Calculations on NaAgI6 (P-1) (+1.5% biaxial strain in the (001) plane) with r2SCAN yield a cell volume per atom of 45 A^3/atom. With BLYP, we obtain for SrNbS<sub>3</sub> (Pm-3m) a cell volume per atom of 24 A^3/atom. Calculations on Zn<sub>2</sub>ScPN<sub>4</sub> (I-4) with PBEsol yield a cell volume per atom of 11 A^3/atom. With PBEsol, we obtain for CuZnAs (P6<sub>3</sub>mc) a cell volume per atom of 18 A^3/atom. Calculations on Hf<sub>5</sub>Si<sub>3</sub> (P6<sub>3</sub>/mcm) with AM05 yield a cell volume per atom of 18 A^3/atom. With r2SCAN, we obtain for WMoRuCo<sub>5</sub> (C2) (-1.6% uniaxial strain along [010]) a cell volume per atom of 12 A^3/atom. With vdW-DF2, we obtain for Ta₂Co₂AlBi intermetallic (I4̄2d) a cell volume per atom of 19 A^3/atom. Calculations on Mn<sub>2</sub>FeGa<sub>3</sub> (P4/mmm) with PET-OMat-S (machine-learned potential) yield a cell volume per atom of 13 A^3/atom. With vdW-DF2, we obtain for C<sub>2</sub>H<sub>8</sub>ClNOGe (P-1) (at 4.5 GPa) a cell volume per atom of 9 A^3/atom. With r2SCAN, we obtain for Ti<sub>3</sub>Pd<sub>3</sub>Si<sub>2</sub>Ge (P-6) a cell volume per atom of 15 A^3/atom. With SCAN, we obtain for BaLa<sub>2</sub>SnO<sub>6</sub> (R-3) a cell volume per atom of 17 A^3/atom. Measurements on unstrained Mn2AlB2 (Cmmm) find a volume of 9.35 Å³/atom (diffraction). Calculations on Mn<sub>2</sub>AlB<sub>2</sub> MAB phase (+2% uniaxial strain along [001]) with r2SCAN yield a cell volume per atom of 9 A^3/atom. With PET-OMat-S (machine-learned potential), we obtain for CrGeAl<sub>2</sub> (I4/mmm) a cell volume per atom of 15 A^3/atom. Calculations on In<sub>2</sub>GeS<sub>4</sub> (I-4m2) with PBEsol yield a cell volume per atom of 21 A^3/atom. With r2SCAN, we obtain for ordered Mg<sub>0.5</sub>Cd<sub>0.25</sub>Zn<sub>0.25</sub>Te (I-42m) a cell volume per atom of 33 A^3/atom. With PBEsol, we obtain for Cu4Al2InBS8 (C2) (-1% biaxial strain in the (001) plane) a cell volume per atom of 17 A^3/atom. Calculations on Sc<sub>3</sub>SnN<sub>2</sub> (P6<sub>3</sub>/mmc) with r²SCAN+D3(BJ) yield a cell volume per atom of 15 A^3/atom. With PBEsol, we obtain for Au<sub>5</sub>GaP (P4/mmm) a cell volume per atom of 17 A^3/atom. With rSCAN, we obtain for Cu7Pb (Fm-3m) a cell volume per atom of 13 A^3/atom. As measured, Bi (R-3m) has a volume of 35.38 Å³/atom (diffraction). With PBEsol, we obtain for Bi (Pnma) a cell volume per atom of 33 A^3/atom. With SevenNet-0+D3(BJ) (machine-learned potential), we obtain for GaSBr (Amm2) (remark: doubtful: it relaxed to a cell whose proportions differ from the given one's by over 8%) a cell volume per atom of 28 A^3/atom. As measured, C12H12O4 (C2/m) at ambient pressure has a volume of 9.20 Å³/atom (293 K, diffraction). With HSE06+D3(BJ), we obtain for C12H12O4 (C2/m) (at 3 GPa) a cell volume per atom of 8 A^3/atom. With LDA, we obtain for InAl<sub>3</sub>BP<sub>5</sub> (R3m) a cell volume per atom of 19 A^3/atom. Calculations on RhCo<sub>2</sub>Ni<sub>8</sub> (C2/m) (-2.4% biaxial strain in the (010) plane) with PBEsol yield a cell volume per atom of 10 A^3/atom. Calculations on rock salt GaSb with OFR2 yield a cell volume per atom of 23 A^3/atom. Calculations on ZrTiTa2V4Ge4 (Pmm2) with MACE-MPA-0 (machine-learned potential) yield a cell volume per atom of 16 A^3/atom. When unstrained SrNb2O6 (P21/c) is measured, the volume is 13.18 Å³/atom (diffraction). With HSE06, we obtain for SrNb<sub>2</sub>O<sub>6</sub> (P-31m) (-2.4% biaxial strain in the (0001) plane) a cell volume per atom of 14 A^3/atom. Calculations on Nb2MoO8 (Cmm2) with WC yield a cell volume per atom of 14 A^3/atom. With r2SCAN, we obtain for Ta<sub>4</sub>Ni (I4/m) a cell volume per atom of 17 A^3/atom. With MACE-MPA-0 (machine-learned potential), we obtain for MoSi<sub>3</sub>C<sub>4</sub> (Pmm2) (Pmm2 order) a cell volume per atom of 11 A^3/atom. Experiment gives unstrained As2S3 (P21/c) a volume of 23.38 Å³/atom (diffraction). With MACE-MPA-0+D3(BJ) (machine-learned potential), we obtain for orpiment (As<sub>2</sub>S<sub>3</sub>) (P2<sub>1</sub>/c) (-3.6% uniaxial strain along [001]) (remark: doubtful: it relaxed to a cell whose proportions differ from the given one's by over 8%) a cell volume per atom of 22 A^3/atom. With PBEsol, we obtain for La<sub>5</sub>CoSn (P4/mmm) (-1.2% biaxial strain in the (001) plane) a cell volume per atom of 28 A^3/atom.